## Si3H12AlN in R3m
rVV10 results
remark: without LO-TO splitting
highest-frequency Γ mode without LO–TO splitting: 2229 cm⁻¹

## Al2O3 in C2/m
PBEsol results
V/N: 9.1 A^3/atom
experimental value: Al2O3 (R-3c): volume = 8.47 Å³/atom (diffraction)

## CoHf6Se2 in P-62m
r²SCAN results
unit-cell edge length a: 7.438 Å
unit-cell parameter c: 3.494 Å
mass per unit volume: 12.78 g/cm3
⟨d_NN⟩: 2.702 Å
shortest bond length from Co to its first coordination sphere: 2.521 Å
maximum distance from Co to its first-shell neighbors: 2.521 Å

## Sb2SnTeSe4 in P1
GW (G0W0@HSE06) results
computed smallest valence-to-conduction band gap at the same k-point: 2.089 eV

## Si2CGe in Pmc21, -1.5% isotropic strain within the (100) plane
PBEsol results
V/N: 14.6 A^3/atom

## Pb3Cl2Br4 in P-3m1
rVV10 results
V/N: 33.7 A^3/atom

## Sn2Ir in Fm-3m, under biaxial strain of +1.5% in the (110) plane, other dimensions fixed
r²SCAN results
⟨d_NN⟩: 2.781 Å
shortest bond length from Ir to its first coordination sphere: 2.781 Å
maximum distance from Ir to its first-shell neighbors: 2.795 Å

## Sn2SeTe, 2D sheet, +2.4% equibiaxial in-plane strain
r2SCAN-L results
conduction band minimum below the vacuum level: 3.50 eV

## IrFeZr2 in P4/mmm, ↑↑↓
PBEsol results
⟨d_NN⟩: 2.784 Å

## Cd2NiO3 in P-3m1, spins parallel
LDA results
maximum local spin moment: 1.445 μ_B

## Al2ZnO4 spinel, +1% axial strain in the [110] direction
rigid-ion Morse (force field) results
energy relative to the unstrained structure: 0.688 meV atom⁻¹
axial stress under uniaxial loading (tensile positive): 2.343 GPa

## GaFeCr2N in P4/mmm, +2.4% isotropic strain within the (001) plane
LDA results
average DOS within approximately ±0.2 eV of the Fermi level: 0.919 states/eV per atom
spin polarization near E_F: -4.24 %
maximum local spin moment: 1.007 μ_B
magnetocrystalline anisotropy energy E_MCA (positive favors an easy axis): -0.004 meV atom⁻¹
MCA energy density (+ easy axis, − easy plane): -0.057 MJ/m³
atomic orbital magnetic moment (most magnetic element): 0.063 μ_B

## Sn4Ag2In in C2/m
HSE06 results
wavenumber of the lowest-lying optical phonon at the Brillouin zone centre (negative if imaginary): 13.26 cm⁻¹

## Al2PAs in R3m, -0.8% biaxial strain in the (10-10) plane
PBEsol results
computed smallest valence-to-conduction band gap at the same k-point: 2.065 eV

## CaPAsO6 in P312
HSE12 results
m_e*: 0.55 mₑ

## InNi2CoSb in P3m1, in the PdNi2InSb lattice
PET-OMat-S (machine-learned potential) results
elastic stiffness constant C44: 41.20 GPa
VRH Poisson's ratio: 0.296
longitudinal sound speed in the polycrystalline material: 4.005 km s⁻¹
transverse acoustic velocity v_T in polycrystalline form: 2.156 km s⁻¹
Debye temperature from elastic constants: 279.4 K

## TaRuCuPt in Pmmm
BEEF-vdW results
V/N: 14.9 A^3/atom

## Ca2CdSeO6 in Fm-3m
r²SCAN results
V/N: 12.3 A^3/atom

## Zr2Si in P63/mmc
RPA@r2SCAN results
total energy with respect to the I4/mcm structure: 200.4 meV atom⁻¹

## AlGa4CuTe8 in P-42m, -3% axial strain in the [001] direction
HSE06 results
threshold energy for strong absorption (10 per micrometer): 2.305 eV
R at 589 nm: 28.81 %
n(589 nm): 3.274
extinction coefficient k at 589 nm: 0.355
n(193 nm): 1.861
extinction coefficient k at 193 nm: 2.350

## CS14 in R-3m, at p = 1.5 GPa
HSE06+D3 results
computed band-gap energy: 3.50 eV

## Sn2MgAs2 in Cmc21, +2% axial strain in the [100] direction
PBEsol results
V/N: 24.0 A^3/atom

## CuTa3 in Cmmm, at p = 8 GPa
EAM (force field) results
V/N: 15.6 A^3/atom

## C18H12N2Se2 in C2
mBEEF results
computed smallest valence-to-conduction band gap at the same k-point: 3.031 eV

## Pb2Sc2O5 in C2/m
MACE-MPA-0 (machine-learned potential) results
E_form: -2.49 eV per atom

## Zn3Hg2Cd3S8 in P3m1
HSE06 results
computed smallest valence-to-conduction band gap at the same k-point: 1.608 eV

## Pt3Ru4 in I4/mmm
PET-OMat-S (machine-learned potential) results
wavenumber of the lowest-lying optical phonon at the Brillouin zone centre (negative if imaginary): 61.74 cm⁻¹

## Pt8Ir4AlTaTi2 in Fmm2
MACE-MPA-0 (machine-learned potential) results
E_form: -0.74 eV per atom

## Pt2Ta in Fd-3m
revTPSS results
V/N: 16.2 A^3/atom
experimental value: Pt2Ta (Cmcm): volume = 15.90 Å³/atom (diffraction)

## SnHgCu2S2Se2 in P1
r²SCAN results
V/N: 23.0 A^3/atom

## Po3Sb2 in R-3m
N12 results
remark: doubtful: it includes the strain energy of another functional's geometry
E_form: -0.04 eV per atom

## GaInS3 in Cmc21, -0.5% axial strain in the [001] direction
GLLB-SC results
computed band-gap energy: 3.25 eV
experimental value: unstrained GaInS3 (P61): band gap = 2.73 eV (imaging spectroscopic ellipsometry)